DFT results

orthorhombic Ag₂PdO₂ [Immm, no. 71]; PBE; volume: 14.2 Å³/atom; vs measured: volume = 13.56 Å³/atom (diffraction)
ordered MoS₀.₅Se₁.₅, freestanding sheet, +1.6% biaxial strain in its plane; optB86b-vdW; calculated smallest direct gap: 1.325 eV
cubic PtCu [Pm3̄m, no. 221]; r2SCAN (remark: doubtful: it includes the strain energy of another functional's geometry); energy of formation: -0.12 eV/atom
hexagonal WS₂ [P6₃/mmc, no. 194], -1% biaxial strain in the (0001) plane; PBE+D3(BJ); lowest optical phonon at the zone centre (negative if imaginary): 29.93 cm⁻¹; mean electronic relative permittivity: 11.56; vs measured: unstrained WS2 (3R, R3m): electronic permittivity = 19 (in the basal plane, 298 K, derived from reflectance at 0.83 um)
TiSn3Te8 [R-3m]; SevenNet-0 (machine-learned potential); volume: 33.6 Å³/atom
monoclinic AlB₃N₄ [C2/m, no. 12]; r2SCAN+D3(BJ); volume: 9.8 Å³/atom
orthorhombic Ag₂MgGeS₄ [Ama2, no. 40]; PBEsol; hole mass (harmonic mean over directions): 0.361 m_e; energy relative to the I-4 order: 12.34 meV/atom
YLuO3 [P3m1], +1.5% biaxial strain in the (0001) plane; LAK; volume: 13.7 Å³/atom
rutile SnO₂, +1% biaxial strain in the (001) plane; MACE-MPA-0 (machine-learned potential); volume: 12.7 Å³/atom; vs measured: unstrained SnO2 (P42/mnm): volume = 11.91 Å³/atom (diffraction)
rhombohedral Hf₅Al₂C₃ [R3̄m, no. 166]; PBEsol; density of states within about 0.2 eV of the Fermi level: 0.268 states/eV per atom
tetragonal InGa₃Al₂P₆ [P4̄m2, no. 115], -1% biaxial strain in the (110) plane; PET-OMat-S (machine-learned potential); volume: 21.5 Å³/atom
HfSiC2 [P63mc]; PBE (remark: without LO-TO splitting); top optical phonon: 799 cm-1
orthorhombic ordered CdSe₀.₅S₀.₂₅Te₀.₂₅ [Pmm2, no. 25], -1.5% uniaxial strain along [100]; r2SCAN+D3(BJ); hole mass (harmonic mean over directions): 0.487 m_e
monoclinic Te [C2/m, no. 12]; LDA; density of states within about 0.4 eV of the Fermi level: 0.521 states/eV per atom
tetragonal CdSnO₂ [I4mm, no. 107]; PBE+D3(BJ); shear modulus (Hill average): 17.79 GPa; Young's modulus (Hill average): 49.72 GPa; elastic constant C11: 91.62 GPa; elastic constant C12: 89.68 GPa; elastic constant C13: 51.32 GPa
V2SSe2 [P-3m1], at 1 GPa; PBE+D3(BJ); largest spin moment on one atom: 1.845 μB